Calculated properties

δ′-Al3Li | rVV10 | ΔHf: -0.10 eV/atom
D03 GaFe3 | AM05 | net spin moment: 1.48 μB per atom
orthorhombic PbCl2, on the r2SCAN+rVV10 structure | QSGW | calculated Eg: 6.44 eV [measured: band gap 4.88 eV (orthorhombic, 298 K)]
zircon-type VNdO4 | RPBE | ΔHf: -2.88 eV/atom
rock-salt YbSe (space group Fm-3m), on the r2SCAN+rVV10 structure | HISS | calculated lowest direct bandgap: 1.66 eV
ZnAs2 (space group P21/c), on the r2SCAN structure | hybrid DFT (HSE06) | calculated Eg: 0.94 eV [measured: band gap 0.9 eV (298 K)]
B4C (space group Cm) | DFT-PBEsol | static dielectric constant: 8.4 [measured: B4C (rhombohedral, R-3m): static permittivity 10]
GaCr2C (space group P6_3/mmc, #194) | vdW-DF-cx | ΔHf: -0.20 eV/atom
AuRbI3 (space group C2/m, #12), on the r2SCAN+rVV10 structure | hybrid DFT (HSE06) | calculated Eg: 0.86 eV [measured: band gap 1.11 eV (distorted double perovskite, monoclinic, powder absorption spectroscopy)]
alpha-MoNa2O4 | vdW-DF3-opt2 | volume: 13.4 Å³ per atom [measured: volume 13.50 Å³/atom (298 K, diffraction)]
α-NbO2 | MACE-MPA-0 (a learned potential that was trained on PBE), at its own relaxed structure and not DFT's | volume: 12.2 Å³ per atom [measured: volume 11.68 Å³/atom (diffraction)]
MnP-type NiSi | r²SCAN+D3 | lattice constant a: 5.080 Å | b-axis lattice constant: 3.338 Å | c-axis length: 5.522 Å [measured: a = 5.18, b = 3.34, c = 5.62 Å (diffraction, on the paper's own axes)]
ZnTe | BEEF-vdW | ΔHf: -0.48 eV/atom [measured: formation enthalpy -120 kJ/mol (298 K, thermochemical tables)]
EuKPSe4 (space group P2_1/m, #11) | r²SCAN+D4 | spin moment at the Eu site: 6.85 μB
BN (space group F-43m) | hybrid DFT (HSE06) | isotropic shear modulus: 413 GPa | Young's modulus of a randomly oriented polycrystal: 923 GPa | Poisson coefficient ν in the isotropic approximation: 0.119 | C11: 841 GPa | C12: 186 GPa | C13: 186 GPa [measured: shear modulus 405 GPa (cubic, polycrystal, 298 K), Young's modulus 850 GPa (cubic, ceramic, 298 K), Poisson's ratio 0.15 (cubic), C11 820 GPa, C12 190 GPa]
rock-salt CrN, on the r2SCAN structure | CAM-B3LYP | calculated lowest direct bandgap: 4.50 eV